Calculated properties

| Crystal | Space group | Method | Result | lab value |
|---|---|---|---|---|
| Li-exchanged natrolite (Li2Al2Si3O10·2H2O) | - | r2SCAN shifted to the HSE06 gap | refractive index extrapolated to infinite wavelength 1.49; ε_∞ 2.22; real refractive index (589 nm) 1.50; optical anisotropy Δn in the long-wavelength limit 0.010; birefringence (λ = 589 nm) 0.011; constringence 80 | - |
| K4Ti2(PO4)F9 | P21/c | r2SCAN shifted to the HSE06 gap | refractive index extrapolated to infinite wavelength 1.55; ε_∞ 2.41; real refractive index (589 nm) 1.57; optical anisotropy Δn in the long-wavelength limit 0.030; birefringence (λ = 589 nm) 0.036; constringence 41 | - |
| MgNiCl4 | Imma | r2SCAN+U shifted to the HSE06 gap | refractive index extrapolated to infinite wavelength 1.78; ε_∞ 3.18; real refractive index (589 nm) 1.81; optical anisotropy Δn in the long-wavelength limit 0.022; birefringence (λ = 589 nm) 0.025; constringence 38 | - |
| CuVO3F | P-1 | r2SCAN shifted to the HSE06 gap | refractive index extrapolated to infinite wavelength 2.25; ε_∞ 5.08; real refractive index (589 nm) 2.36; optical anisotropy Δn in the long-wavelength limit 0.344; birefringence (λ = 589 nm) 0.382; constringence 16 | - |
| Sr4PSe2Cl | I4/mmm | r2SCAN+rVV10 shifted to the HSE06 gap | refractive index extrapolated to infinite wavelength 2.25; ε_∞ 5.05; real refractive index (589 nm) 2.53; optical anisotropy Δn in the long-wavelength limit 0.035; birefringence (λ = 589 nm) 0.203; photon energy hν at the 1 per micron onset of direct absorption 2.08 eV | - |
| La2TeO6 | P212121 | r2SCAN shifted to the HSE06 gap | refractive index extrapolated to infinite wavelength 1.91; ε_∞ 3.64; real refractive index (589 nm) 1.94; optical anisotropy Δn in the long-wavelength limit 0.018; birefringence (λ = 589 nm) 0.018; constringence 44 | - |
| KNi2S3 | R-3m | r2SCAN shifted to the HSE06 gap | refractive index extrapolated to infinite wavelength 3.01; ε_∞ 9.04; real refractive index (589 nm) 2.95; optical anisotropy Δn in the long-wavelength limit 0.906; birefringence (λ = 589 nm) 0.707; photon energy hν at the 1 per micron onset of direct absorption 1.51 eV | - |
| SrCdGa4O8 | Imm2 | r2SCAN shifted to the HSE06 gap | refractive index extrapolated to infinite wavelength 1.82; ε_∞ 3.31; real refractive index (589 nm) 1.85; optical anisotropy Δn in the long-wavelength limit 0.032; birefringence (λ = 589 nm) 0.032; constringence 33 | - |
| Cs3TbTm2Se6 | C2/m | r2SCAN+rVV10 shifted to the HSE06 gap | refractive index extrapolated to infinite wavelength 2.28; ε_∞ 5.21; real refractive index (589 nm) 2.42; optical anisotropy Δn in the long-wavelength limit 0.064; birefringence (λ = 589 nm) 0.089; constringence 12 | - |
| Ba2Y3Si2O8F5 | Pba2 | r2SCAN shifted to the HSE06 gap | refractive index extrapolated to infinite wavelength 1.68; ε_∞ 2.81; real refractive index (589 nm) 1.69; optical anisotropy Δn in the long-wavelength limit 0.024; birefringence (λ = 589 nm) 0.025; constringence 68 | - |
| BiGaAl2Se6 | C2/c | r2SCAN shifted to the HSE06 gap + SOC | refractive index extrapolated to infinite wavelength 2.66; ε_∞ 7.09; real refractive index (589 nm) 3.23; optical anisotropy Δn in the long-wavelength limit 0.212; birefringence (λ = 589 nm) 0.752; photon energy hν at the 1 per micron onset of direct absorption 1.98 eV | - |
| C2H2KN9 | P21/c | r2SCAN+rVV10 shifted to the HSE06 gap | refractive index extrapolated to infinite wavelength 1.73; ε_∞ 2.99; real refractive index (589 nm) 1.76; optical anisotropy Δn in the long-wavelength limit 0.336; birefringence (λ = 589 nm) 0.370; constringence 31 | - |
| ZnTcF6 | R-3 | r2SCAN shifted to the HSE06 gap | refractive index extrapolated to infinite wavelength 1.62; ε_∞ 2.61; real refractive index (589 nm) 1.63; optical anisotropy Δn in the long-wavelength limit 0.011; birefringence (λ = 589 nm) 0.012; constringence 48 | - |
| SrTiGe2O7 | C2 | r2SCAN shifted to the HSE06 gap | refractive index extrapolated to infinite wavelength 1.90; ε_∞ 3.61; real refractive index (589 nm) 1.94; optical anisotropy Δn in the long-wavelength limit 0.037; birefringence (λ = 589 nm) 0.041; constringence 31 | - |
| BaMn2As2 | I4/mmm | r2SCAN shifted to the HSE06 gap | refractive index extrapolated to infinite wavelength 3.27; ε_∞ 10.7; real refractive index (589 nm) 3.80; optical anisotropy Δn in the long-wavelength limit 0.047; birefringence (λ = 589 nm) 0.502; photon energy hν at the 1 per micron onset of direct absorption 1.33 eV | - |
| TeSeI2 | Cm | r2SCAN+rVV10 shifted to the HSE06 gap | refractive index extrapolated to infinite wavelength 3.41; ε_∞ 11.6; real refractive index (589 nm) 4.45; optical anisotropy Δn in the long-wavelength limit 0.553; birefringence (λ = 589 nm) 1.996; photon energy hν at the 1 per micron onset of direct absorption 1.13 eV | - |
| Nb9O21(AsO4) | C2 | r2SCAN shifted to the HSE06 gap | refractive index extrapolated to infinite wavelength 2.16; ε_∞ 4.68; real refractive index (589 nm) 2.24; optical anisotropy Δn in the long-wavelength limit 0.032; birefringence (λ = 589 nm) 0.033; constringence 21 | - |
| MgMnUO6 | P42nm | r2SCAN+U shifted to the HSE06 gap | refractive index extrapolated to infinite wavelength 2.36; ε_∞ 5.58; real refractive index (589 nm) 2.50; optical anisotropy Δn in the long-wavelength limit 0.105; birefringence (λ = 589 nm) 0.094; constringence 12 | - |
| TiCl3 | P-1 | r2SCAN+U+rVV10 shifted to the HSE06 gap | refractive index extrapolated to infinite wavelength 1.93; ε_∞ 3.74; real refractive index (589 nm) 2.00; optical anisotropy Δn in the long-wavelength limit 0.138; birefringence (λ = 589 nm) 0.187; photon energy hν at the 1 per micron onset of direct absorption 2.66 eV | TiCl3 (P63/mcm): refractive index 1.85 (at 700 nm, optical interference during film growth) |
| Fr3YbF6 | R-3m | r2SCAN shifted to the HSE06 gap | refractive index extrapolated to infinite wavelength 1.42; ε_∞ 2.01; real refractive index (589 nm) 1.42; optical anisotropy Δn in the long-wavelength limit 0.004; birefringence (λ = 589 nm) 0.004; constringence 140 | - |
| K4BiH | Cmcm | r2SCAN+rVV10 shifted to the HSE06 gap | refractive index extrapolated to infinite wavelength 2.50; ε_∞ 6.23; real refractive index (589 nm) 2.84; optical anisotropy Δn in the long-wavelength limit 0.094; birefringence (λ = 589 nm) 0.156; photon energy hν at the 1 per micron onset of direct absorption 1.58 eV | - |
| C18H20N4NiO6 | P-1 | r2SCAN+rVV10 shifted to the HSE06 gap | refractive index extrapolated to infinite wavelength 1.75; ε_∞ 3.05; real refractive index (589 nm) 1.78; optical anisotropy Δn in the long-wavelength limit 0.303; birefringence (λ = 589 nm) 0.336; constringence 29 | - |
| Cs2Rb3AuP2 | P63/mmc | r2SCAN+rVV10 shifted to the HSE06 gap | refractive index extrapolated to infinite wavelength 2.51; ε_∞ 6.30; real refractive index (589 nm) 2.57; optical anisotropy Δn in the long-wavelength limit 0.594; birefringence (λ = 589 nm) 0.357; photon energy hν at the 1 per micron onset of direct absorption 1.48 eV | - |
| K2AgNbO4 | I-4 | r2SCAN shifted to the HSE06 gap | refractive index extrapolated to infinite wavelength 1.80; ε_∞ 3.26; real refractive index (589 nm) 1.84; optical anisotropy Δn in the long-wavelength limit 0.017; birefringence (λ = 589 nm) 0.019; constringence 33 | - |
| C15H11IO4 | P-1 | r2SCAN+rVV10 shifted to the HSE06 gap | refractive index extrapolated to infinite wavelength 1.85; ε_∞ 3.41; real refractive index (589 nm) 1.92; optical anisotropy Δn in the long-wavelength limit 0.222; birefringence (λ = 589 nm) 0.273; constringence 15 | - |
| Rb3CoRh2S6 | C2/m | r2SCAN shifted to the HSE06 gap | refractive index extrapolated to infinite wavelength 2.80; ε_∞ 7.83; real refractive index (589 nm) 3.21; optical anisotropy Δn in the long-wavelength limit 0.535; birefringence (λ = 589 nm) 0.791; photon energy hν at the 1 per micron onset of direct absorption 2.44 eV | - |
| Li2SnS3 | C2/c | r2SCAN shifted to the HSE06 gap | refractive index extrapolated to infinite wavelength 2.47; ε_∞ 6.12; real refractive index (589 nm) 2.64; optical anisotropy Δn in the long-wavelength limit 0.054; birefringence (λ = 589 nm) 0.064; photon energy hν at the 1 per micron onset of direct absorption 2.76 eV | - |
| alpha-SnSe | Pnma | r2SCAN+rVV10 shifted to the HSE06 gap | refractive index extrapolated to infinite wavelength 3.84; ε_∞ 14.8; real refractive index (589 nm) 5.10; optical anisotropy Δn in the long-wavelength limit 0.190; birefringence (λ = 589 nm) 0.694; photon energy hν at the 1 per micron onset of direct absorption 1.41 eV | refractive index 3.8 (at 589 nm), electronic permittivity 18 (single crystal, along b, 295 K, far-infrared reflectance) |
| Ba3P2Se8 | P21/c | r2SCAN+rVV10 shifted to the HSE06 gap | refractive index extrapolated to infinite wavelength 2.45; ε_∞ 6.01; real refractive index (589 nm) 2.65; optical anisotropy Δn in the long-wavelength limit 0.086; birefringence (λ = 589 nm) 0.118; photon energy hν at the 1 per micron onset of direct absorption 2.57 eV | - |
| Ba2InUO6 | I4/m | r2SCAN+U shifted to the HSE06 gap | refractive index extrapolated to infinite wavelength 2.00; ε_∞ 4.00; real refractive index (589 nm) 2.04; optical anisotropy Δn in the long-wavelength limit 0.014; birefringence (λ = 589 nm) 0.015; constringence 39 | - |
| Rb2AgFeF6 | Fm-3m | r2SCAN+U shifted to the HSE06 gap | refractive index extrapolated to infinite wavelength 1.58; ε_∞ 2.48; real refractive index (589 nm) 1.60; constringence 29; photon energy hν at the 1 per micron onset of direct absorption 4.37 eV; theoretical absorption threshold measured from the band-gap energy 0.90 eV | - |
| C4H5NO3 | P212121 | r2SCAN+rVV10 shifted to the HSE06 gap | refractive index extrapolated to infinite wavelength 1.65; ε_∞ 2.72; real refractive index (589 nm) 1.67; optical anisotropy Δn in the long-wavelength limit 0.122; birefringence (λ = 589 nm) 0.133; constringence 42 | - |